Calculated properties

Formula	Symmetry	Theory	Formation energy per atom [eV atom⁻¹]	measured
CeSn₃	Pm-3m, no. 221	revPBE+D3	-0.60	formation enthalpy = -49.08 kcal/mol (AuCu3 type, 298 K, DTA)
Ba₂YInSe₅	Cmc2₁, no. 36	revPBE	-1.61	-
C40 tantalum disilicide	P6₄22, no. 181	PET-OMATPES (a learned potential that was trained on r2SCAN), at its own relaxed structure and not DFT's	-0.45	formation enthalpy = -28.5 kcal/mol (hexagonal, 298 K)
B2 RhAl	Pm-3m	SCAN	-1.32	formation enthalpy = -212.7 kJ/mol (powder, direct synthesis calorimetry)